First-principles data

Crystal & Symmetry & Case & expt. & Method & Remark & Electron affinity [eV] \\
\hline
ordered PbSe$_{0.75}$Te$_{0.25}$(100) surface & C2/m & film thickness 7.1 Å & - & revPBE & - & 4.58 \\
zinc-blende GaSb & F-43m & (110) surface, 10.8 Å film & electron affinity 4.06 eV (single crystal, (110) face, photoelectric threshold minus gap) & SCAN & - & 4.09 \\
CdPbSeTe(11$\bar{2}$0) surface & R3m & film thickness 8.5 Å & - & DFT-LDA & - & 4.12 \\
fluorite CdF2 & Fm-3m & (111) surface, 9.3 Å film & CdF2 (fluorite, Fm-3m): electron affinity 4 eV (single crystal, photoemission yield) & rVV10 & - & 5.33 \\
ilmenite SnMgO$_3$(11$\bar{2}$0) surface & - & film thickness 5.3 Å & - & DFT-LDA & - & 5.17 \\
CsAsF$_6$(11$\bar{2}$0) surface & R$\bar{3}$ & film thickness 7.4 Å & - & DFT (PBEsol) & - & 4.25 \\
LiAgF4 & P21/c & (001) surface, 12.1 Å film & - & DFT (PBEsol) & - & 7.78 \\
rutile HfO$_2$(001) surface & - & film thickness 4.8 Å & HfO2 (phase not stated): electron affinity 2.7 eV & DFT-LDA & - & 2.65 \\
2H-ZnS(10$\bar{1}$0) surface & - & film thickness 16.4 Å & ZnS (zincblende, F-43m): electron affinity 3.9 eV & HSE06@PBE & - & 3.31 \\
ordered AlAs$_{0.5}$Sb$_{0.5}$(11$\bar{2}$0) surface & R3m & film thickness 10.6 Å & - & HSE06@PBE & - & 4.19 \\
InS & P6$_3$/mmc & 2D slab, N = 4 layers & - & PBE+D3(BJ) & - & 4.86 \\
Al2PAs & R3m & (11-20) surface, 5.9 Å film & - & revPBE & - & 5.03 \\
Tl3AsSe3 & R3m & (11-20) surface, 9.8 Å film & - & DFT (PBEsol) & - & 3.63 \\
θ-Al$_2$O$_3$(100) surface & - & film thickness 11.6 Å & Al2O3 (amorphous): electron affinity 3 eV & DFT-LDA & - & 3.01 \\
zinc blende BP(110) surface & - & film thickness 6.4 Å & - & DFT (PBEsol) & - & 5.23 \\
CdTe & - & (110) film, about 14 Å thick & - & RPBE & - & 3.75 \\
rutile TiO2 & P42/mnm & (100) surface, 6.9 Å film & TiO2 (rutile, P42/mnm): electron affinity 4 eV & DFT (PBEsol) & - & 5.67 \\
Mo$_2$WS$_6$ & Cm & 2D slab, N = 2 layers & - & PBE+D3(BJ) & doubtful & 4.14 \\
GaPO$_4$(100) surface & I$\bar{4}$ & film thickness 4.9 Å & - & DFT (PBEsol) & - & 5.20 \\
GaIn$_2$AsSb$_2$(11$\bar{2}$0) surface & P3m1 & film thickness 8.8 Å & - & DFT (PBE) & - & 3.87 \\
WO$_2$ & P6$_3$/mmc & 2D slab, 1L & - & DFT-LDA & - & 5.33 \\
ordered GeBiIn$_{0.5}$Ga$_{0.5}$Se$_4$ & - & 2D slab & - & optB88-vdW & doubtful & 5.26 \\
alpha-GeSe & - & 2D slab, N = 2 layers & GeSe (Pnma): electron affinity 4.27 eV (ionisation energy less the band gap) & HSE06@PBE & - & 3.40 \\
HfGeN$_2$O(010) surface & Cc & film thickness 6.2 Å & - & DFT (PBE) & - & 3.16 \\
ordered Ge$_{0.75}$Si$_{0.25}$(11$\bar{2}$0) surface & P3m1 & 6.0 Å thick hydrogen-passivated film & - & SCAN & - & 3.10 \\
PbBrI & R3m & 2D slab, N = 3 layers & - & DFT-LDA & doubtful & 4.48 \\
BiSb3Te6 & Pm & sheet, 2 layers & - & HSE06 hybrid DFT & - & 4.26 \\
Pt3S2Se4 & C2/m & sheet, 2 layers & - & DFT-LDA & - & 4.86 \\
ScLuO$_3$(11$\bar{2}$0) surface & P3m1 & film thickness 6.9 Å & - & DFT-LDA & - & 2.07 \\
lautite (CuAsS) & Pnma & (010) facet, film thickness 5.7 Å & - & r2SCAN meta-GGA & - & 4.00 \\
ordered Si$_{0.5}$Ge$_{0.25}$Sn$_{0.25}$(11$\bar{2}$0) surface & P3m1 & 6.1 Å thick hydrogen-passivated film & - & DFT-LDA & - & 3.39 \\
Cd$_2$MgO$_3$(11$\bar{2}$0) surface & P3m1 & film thickness 6.9 Å & - & DFT (PBEsol) & - & 4.61 \\